Calculated properties

| formula | symmetry | case | theory | remark | result | experimental value |
|---|---|---|---|---|---|---|
| K₂MgSiS₄ | I4̄2m, no. 121 | - | DFT (r2SCAN) | - | calculated smallest valence-to-conduction band gap at the same k-point 4.255 eV | - |
| Mg₂PbGeSb₄ | I4̄, no. 82 | - | DFT (r2SCAN) | without LO-TO splitting | highest Γ-point phonon frequency 266 cm^-1 | - |
| ordered Cs₀.₅Rb₀.₅AuO₂ | Amm2, no. 38 | external pressure of 2 GPa | hybrid DFT (HSE06) | - | calculated smallest valence-to-conduction band gap at the same k-point 3.805 eV | - |
| ordered Mg₀.₅Zn₀.₅O | R3m, no. 160 | - | vdW-DF | - | calculated energy band gap 1.91 eV | Mg0.5Zn0.5O (alloy): band gap 4.5 eV (film, metastable solid solution) |
| NbVW | P3m1, no. 156 | - | MACE-MPA-0 (machine-learned potential) | - | C44 95.93 GPa; Voigt-Reuss-Hill Poisson ratio ν_VRH 0.370; longitudinal sound speed in the polycrystalline material 5.352 km/s; polycrystalline transverse sound velocity 2.432 km/s; elastic Debye temperature θD 324.4 K | - |
| Ba₂Sn₃O₈ | C2/m, no. 12 | - | vdW-DF-cx | - | calculated smallest valence-to-conduction band gap at the same k-point 2.772 eV | - |
| La₂Ni₂GaAs | P6̄m2, no. 187 | - | vdW-DF3-opt2 | - | electronic density of states near the Fermi level (within about 0.2 eV) 0.793 states/eV per atom | - |
| In₃P₂ | P3̄m1, no. 164 | - | DFT (r2SCAN) | - | heat of formation 0.02 eV per atom | - |
| YHfGa₆ | P4/mmm, no. 123 | - | PET-OMat-S (machine-learned potential) | - | C44 30.62 GPa; Voigt-Reuss-Hill Poisson ratio ν_VRH 0.295; longitudinal sound speed in the polycrystalline material 3.853 km/s; polycrystalline transverse sound velocity 2.079 km/s; elastic Debye temperature θD 260.7 K | - |
| ordered In₀.₇₅Ga₀.₂₅P₀.₇₅As₀.₂₅ | Pm, no. 6 | external pressure of 6 GPa | N12-SX | - | calculated energy band gap 1.86 eV | - |
| CuO | P4₂/mmc, no. 131 | lattice fixed to that of AgO | DFT (r2SCAN) | without LO-TO splitting | highest Γ-point phonon frequency 332 cm^-1 | unstrained CuO (monoclinic (tenorite), C2/c): highest zone-centre phonon 625 cm⁻¹ (powder, 300 K, Raman spectroscopy) |
| PdPtGe | P6₃mc, no. 186 | - | DFT (PBEsol) | - | V/N 15.6 Å^3/atom | - |
| Ca₂PtAu₃ | R3̄m, no. 166 | - | hybrid DFT (HSE06) | - | electronic density of states near the Fermi level (within about 0.2 eV) 0.355 states/eV per atom | - |
| K₃GeSe₃ | C2/m, no. 12 | -3.6% (010) biaxial strain | DFT (r2SCAN) | - | strain-induced change in total energy 12.62 meV/atom; mean in-plane stress σ∥ (positive = tensile) -1.885 GPa | - |
| CaCdV2O7 | C2 | - | DFT (r2SCAN) | - | electron band mass 2.13 mₑ | - |
| W₂CoNi | Pmm2, no. 25 | lattice fixed to that of W₂RuNi | SevenNet-l3i5 (machine-learned potential) | without LO-TO splitting | highest Γ-point phonon frequency 227 cm^-1 | - |
| B2 PdAl | - | - | EAM (force field) | without LO-TO splitting | highest Γ-point phonon frequency 215 cm^-1 | - |
| MgSnN₂ | I4̄2d, no. 122 | [100] axis strained uniaxially by -2% | PBEsol on HSE06 bands+SOC | doubtful | hole mobility μh at 300 K (averaged over directions) 38.22 cm2/V·s; μh along the stress axis at 300 K 47.12 cm2/V·s; mean hole mobility transverse to the applied stress at 300 K 33.77 cm2/V·s | - |
| Ca₂NH | P3̄m1, no. 164 | - | DD-r2SCANH | - | calculated smallest valence-to-conduction band gap at the same k-point 3.204 eV | - |
| Mg₃N₂ | P6₃/mmc, no. 194 | - | DFT (r2SCAN) | - | calculated smallest valence-to-conduction band gap at the same k-point 1.954 eV | Mg3N2 (Ia-3): band gap 2.8 eV |
| ScAg2InO4 | P-3m1 | - | hybrid DFT (HSE06) | - | calculated smallest valence-to-conduction band gap at the same k-point 3.127 eV | - |
| Sc₃In₃AlN₇ | R3m, no. 160 | - | DFT (PBEsol) | - | lowest q = 0 optical phonon frequency ν_opt (minus sign if imaginary) 67.31 cm^-1; average high-frequency dielectric constant 8.953; direction-averaged lattice contribution to the thermal conductivity at 300 K 6.822 W m-1 K-1; κ_lat ⊥ c at 300 K 7.330 W m-1 K-1; direction-averaged lattice contribution to the thermal conductivity at 300 K with every element isotopically pure 6.826 W m-1 K-1; orientationally averaged refractive index in the long-wavelength limit 2.992 | - |
| ordered In₀.₅Al₀.₅P₀.₅Sb₀.₅ | R3m, no. 160 | - | MACE-MPA-0 (machine-learned potential) | - | lowest q = 0 optical phonon frequency ν_opt (minus sign if imaginary) 39.65 cm^-1 | - |
| Y₄RuNi | I422, no. 97 | - | DFT (LDA) | - | electronic density of states near the Fermi level (within about 0.4 eV) 1.099 states/eV per atom | - |
| Co2HfSi2 | I4/mmm | +1.2% shear strain between [100] and [001] | vdW-DF3-opt2 | - | electronic density of states near the Fermi level (within about 0.2 eV) 0.538 states/eV per atom; strain-induced change in total energy 0.689 meV/atom; shear stress 1.401 GPa | - |
| SrCuSn₃ | I4mm, no. 107 | lattice fixed to that of SrCuGe₃ | OFR2 | - | electronic density of states near the Fermi level (within about 0.2 eV) 0.182 states/eV per atom | - |
| LaCu5F8 | I-4m2 | - | hybrid DFT (HSE06) | - | heat of formation -2.02 eV per atom | - |
| Ag₂HgSiSe₃Te | Cm, no. 8 | biaxially strained by +1.5% in the (001) plane, cell otherwise fixed | DFT (PBEsol) | without LO-TO splitting | highest Γ-point phonon frequency 376 cm^-1 | - |
| NaCaLuF6 | P3 | - | SevenNet-0 (machine-learned potential) | - | incompressibility 83 GPa | - |
| RbSbTe2 | R-3m | - | DFT (PBEsol) | - | V/N 36.3 Å^3/atom | - |
| AlB4N5 | I-4m2 | -1% uniaxial strain along [110] | MVS | - | calculated energy band gap 3.82 eV | - |
| LaYFe₂Ge₂Si₄ | Amm2, no. 38 | lattice fixed to that of LaYRu₂Ge₂Si₄ | DFT (r2SCAN) | - | average nearest-neighbour interatomic distance 2.441 Å; Fe-site bond length averaged over the 5 nearest neighbours 2.291 Å | - |